Crystal & Symmetry & System & experimental value & Theory & Result \\
\hline
triclinic KNaB$_{2}$S$_{4}$ & P-1, triclinic & - & - & r²SCAN+rVV10 & modulus of elasticity in shear 14.7 GPa; Young modulus 37.4 GPa \\
half-Heusler MgPdSb & F-43m & - & - & r²SCAN+rVV10 & Pd d bandwidth W$_{d}$ (middle 80% of filled states) 2.79 eV \\
hexagonal Er$_{3}$ReSi$_{2}$ & P6$_{3}$/mcm, hexagonal & - & - & r2SCAN meta-GGA & crystal density 8.93 g/cm3; D(E$_{F}$) 0.469 per eV per atom \\
monoclinic B$_{2}$SeS$_{2}$ & Cm, monoclinic & - & - & r²SCAN+rVV10 & volume per atom 19.2 Å^3/atom \\
orthorhombic CsCu$_{2}$GaSe$_{3}$ & Ama2, orthorhombic & - & - & HSE06 hybrid DFT & theoretical minimum vertical gap between the valence and conduction bands 0.68 eV \\
triclinic Sr$_{3}$Fe$_{2}$O$_{5}$(OH)$_{4}$ & P1, triclinic & - & - & r²SCAN+rVV10 & total magnetic moment per atom 0.00 μB per atom \\
Bi2O3 & P-421c & - & band gap 2.58 eV (β, tetragonal) & DD-r²SCANH with spin-orbit coupling & theoretical bandgap energy 2.98 eV \\
hexagonal Mg$_{2}$Hf$_{2}$CuP$_{4}$ & P-6m2, hexagonal & - & - & r2SCAN meta-GGA & volume per atom 17.6 Å^3/atom \\
monoclinic niobium pyrophosphate & P2$_{1}$, monoclinic & - & - & r2SCAN meta-GGA & formation energy from the elements -2.49 eV per atom \\
monoclinic LaPtAu & C2/m, monoclinic & - & - & DFT (PBE) & total magnetic moment per atom 0.00 μB per atom \\
tetragonal Mn$_{2}$Ir & I4/mmm, tetragonal & - & - & r2SCAN meta-GGA & total magnetic moment per atom 0.00 μB per atom \\
Li5Cu2O7(O2)3 & P1 & - & - & DFT (PBE) & total magnetic moment per atom 0.05 μB per atom \\
CsGaS2-mC16 & C2/c & - & volume 30.83 Å³/atom (diffraction) & DFT (PBE) & volume per atom 33.1 Å^3/atom \\
hexagonal CsVF$_{3}$ & P6$_{3}$/mmc, hexagonal & - & - & r²SCAN+rVV10 & volume per atom 17.4 Å^3/atom \\
monoclinic K$_{2}$C$_{3}$O$_{7}$ & C2, monoclinic & - & - & r2SCAN meta-GGA & crystal density 2.07 g/cm3; atomization energy per atom 5.33 eV per atom \\
CrF3 & R-3c & transition: Néel & Néel temperature 69.8 K (VF3 type, canted antiferromagnet) & r²SCAN+U fit to orders, Monte Carlo & antiferromagnetic ordering temperature T_N by total-energy mapping 23 K \\
TlAg2O3 & C2/m & - & - & r2SCAN meta-GGA & volume per atom 15.8 Å^3/atom \\
orthorhombic ScPt$_{2}$Ga & Cmcm, orthorhombic & temperature: 1200 & - & PET-MAD & average coefficient of linear thermal expansion between 300 K and 1200 K from MD simulations using a universal machine-learning potential 15.3 ×10⁻⁶ K⁻¹; axial CTE anisotropy α$_{max}$ − α$_{min}$ (300–1200 K, universal MLIP MD) 16.2 ×10⁻⁶ K⁻¹ \\
hexagonal V$_{2}$AlB$_{6}$ & P6/mmm, hexagonal & - & - & r2SCAN meta-GGA & incompressibility 264 GPa \\
MnHfO3 & Pna21 & - & - & r²SCAN+U & crystal density 7.96 g/cm3; E$_{hull}$ (compound itself excluded from the hull) 37 meV/atom \\
tetragonal KNaTiF$_{6}$ & P4/nmm, tetragonal & - & - & DFT (PBEsol) & volume per atom 16.0 Å^3/atom \\
hexagonal LaAu$_{3}$S$_{3}$ & P6$_{3}$22, hexagonal & spin polarization neglected & - & r²SCAN+D4 & crystal density 8.58 g/cm3 \\
monoclinic FeGa$_{4}$N$_{5}$ & C2, monoclinic & transition: Néel & - & r²SCAN+rVV10 fit to orders, Monte Carlo & antiferromagnetic ordering temperature T_N by total-energy mapping 597 K \\
tetragonal Pt$_{2}$BeI & P4/nmm, tetragonal & - & - & r²SCAN+rVV10 & crystal density 11.68 g/cm3; E$_{hull}$ (compound itself excluded from the hull) 157 meV/atom; atomization energy per atom 4.72 eV per atom; D(E$_{F}$) 0.43 per eV per atom \\